At the PBEsol level, ordered RbTa0.5Nb0.5O3 (Pmm2, #25) shows a mean atomic volume of 16.0 Å^3/atom.
According to PBE+D3, Cs2O (R-3m) (remark: doubtful: it relaxed to a cell whose proportions differ from the given one's by over 8%) has a mean atomic volume of 33.1 Å^3/atom. Measurements on Cs2O (R-3m) find a volume of 33.10 Å³/atom (diffraction).
According to SevenNet-0 (machine-learned potential), PbZnSeTe (R3m, #160) has a mean atomic volume of 34.1 Å^3/atom.
At the RPBE level, tetragonal SrSnO3 (I4/mcm, #140) shows a mean atomic volume of 14.3 Å^3/atom. Experiment gives SrSnO3 (Pnma) a volume of 13.13 Å³/atom (diffraction).
At the MACE-MPA-0 (machine-learned potential) level, Ag3Pd3Sn2 (P-6m2, #187) shows a mean atomic volume of 17.8 Å^3/atom.
According to SevenNet-l3i5 (machine-learned potential), ordered InAs0.25Sb0.75 (P-4m2, #115) has a mean atomic volume of 34.8 Å^3/atom.
According to PET-OMAD-S (machine-learned potential), SnPbSe2 (P4/nmm, #129) has a mean atomic volume of 27.4 Å^3/atom.
At the Tersoff (force field) level, alpha-quartz SiO2 (P3221) (+1.5% uniaxial strain along [1-100]) shows a mean atomic volume of 13.8 Å^3/atom. Experiment gives unstrained SiO2 (P3221) a volume of 12.56 Å³/atom (diffraction).
According to PBEsol, CuS (P42/mmc) has a mean atomic volume of 17.4 Å^3/atom. In the lab, CuS (P63/mmc) shows a volume of 16.82 Å³/atom (55 K, diffraction).
According to PBEsol, ZnIn2O4 (Pnma, #62) (+2.4% uniaxial strain along [100]) has a mean atomic volume of 12.9 Å^3/atom.
At the PET-OMAD-S (machine-learned potential) level, MgPbO2 (Amm2, #38) (-1.5% biaxial strain in the (010) plane) shows a mean atomic volume of 13.8 Å^3/atom.
According to PET-OMat-S (machine-learned potential), MnIn2O4 (Fd-3m) (-0.75% biaxial strain in the (001) plane) has a mean atomic volume of 13.7 Å^3/atom.
At the rev-vdW-DF2 level, SbB2N3 (Amm2) shows a mean atomic volume of 10.7 Å^3/atom.
At the r2SCAN level, Ni2AgSn (Fm-3m, #225) (+1.6% biaxial strain in the (111) plane) shows a mean atomic volume of 14.6 Å^3/atom.
According to PET-OMAD-S (machine-learned potential), ordered Cd0.5Hg0.5Se0.5Te0.5 (R3m, #160) (-1% uniaxial strain along [0001]) has a mean atomic volume of 31.3 Å^3/atom.
According to r2SCAN, Sn2GeTe3 (P-3m1, #164) has a mean atomic volume of 30.3 Å^3/atom.
According to PET-OMat-S (machine-learned potential), Ni2HgSi (P4/mmm, #123) (at 12 GPa) has a mean atomic volume of 12.5 Å^3/atom.
At the SevenNet-l3i5 (machine-learned potential) level, Hf2V3N5 (R-3m, #166) (+0.8% biaxial strain in the (0001) plane) shows a mean atomic volume of 9.9 Å^3/atom.
According to PBEsol, WRuO4 (P-421m, #113) (+1% biaxial strain in the (001) plane) has a mean atomic volume of 10.8 Å^3/atom.
According to PET-MAD-S 1.6 (machine-learned potential), Hg6S5Se (P3m1, #156) has a mean atomic volume of 26.7 Å^3/atom.
At the SevenNet-l3i5 (machine-learned potential) level, HfNbO4 (P-4m2, #115) shows a mean atomic volume of 11.3 Å^3/atom.
At the PBEsol level, Pb2SrIrO6 (Fm-3m, #225) (at 9 GPa) shows a mean atomic volume of 13.9 Å^3/atom.
According to SevenNet-l3i5 (machine-learned potential), Ti6GaAs (P-6m2) (-1% biaxial strain in the (0001) plane) has a mean atomic volume of 15.9 Å^3/atom.
At the LDA level, CoNiGeSi (Pmn21, #31) (-1.2% biaxial strain in the (001) plane) shows a mean atomic volume of 11.7 Å^3/atom.
At the CHGNet 0.3.0+D3(BJ) (machine-learned potential) level, CaAl2HfO6 (R32, #155) (at 7.5 GPa) shows a mean atomic volume of 9.5 Å^3/atom.
According to LDA, NiIrCl6 (C2, #5) (-4.5% uniaxial strain along [100]) has a mean atomic volume of 18.6 Å^3/atom.
At the PET-MAD-S 1.6 (machine-learned potential) level, ordered GaTe0.5Se0.5 (P42/mcm, #132) shows a mean atomic volume of 26.6 Å^3/atom.
At the PBEsol level, RuRhAl (I4mm, #107) shows a mean atomic volume of 13.5 Å^3/atom.
At the PET-OMAD-S (machine-learned potential) level, ordered ZnS0.75Se0.25 (P3m1, #156) shows a mean atomic volume of 20.0 Å^3/atom.
At the PBE level, ordered Sc0.5In0.5N (Cm, #8) shows a mean atomic volume of 15.3 Å^3/atom.
According to PBEsol, ordered Zr0.125Ti0.875Si (Pmmm, #47) has a mean atomic volume of 14.6 Å^3/atom.
According to PET-OMat-S (machine-learned potential), Mn3AgN (P-4m2, #115) (+1% biaxial strain in the (001) plane) (remark: doubtful) has a mean atomic volume of 12.9 Å^3/atom. In experiments on unstrained Mn3AgN (Pm-3m), the volume is 12.99 Å³/atom (diffraction).